Computed values

[hybrid DFT (HSE06)] InZn (I41/amd): calculated E_gap = 0.0 eV
[BEEF-vdW] ZrS2 (P63mc), ε_biax = -1.5% in the (0001) plane: calculated E_gap = 1.1 eV; vs measured: unstrained ZrS2 (P-3m1): band gap = 1.78 eV (single crystal, optical absorption)
[hybrid DFT (HSE06)] PdNi2Zn (P4/mmm): calculated E_gap = 0.0 eV
[HISS] Y6NbO12 (R-3): calculated E_gap = 0.0 eV
[hybrid DFT (HSE06)] Mg2SnHg3Se3Te3 (Cm): calculated E_gap = 1.3 eV
[BLYP] hexagonal Fe3Sn, ε_[1-100] = -1%, uniaxial: calculated E_gap = 0.0 eV
[TASK] CsBaSb (P4/nmm): calculated E_gap = 2.3 eV
[HISS] MgCuF4 (P21/c): calculated E_gap = 6.1 eV
[GW (G0W0 from r²SCAN)] GeSi5N8 (F-43m), pressure: 4 GPa: calculated E_gap = 5.2 eV
[DFT (PBEsol)] YBi3O4Se2 (Amm2): calculated E_gap = 1.5 eV
[hybrid DFT (HSE06)] CeSnO4 (P4/mmm), ε_biax = -4.5% in the (001) plane: calculated E_gap = 2.3 eV
[GW (G0W0 from HSE06)] LiNO3 (R-3c): calculated E_gap = 7.8 eV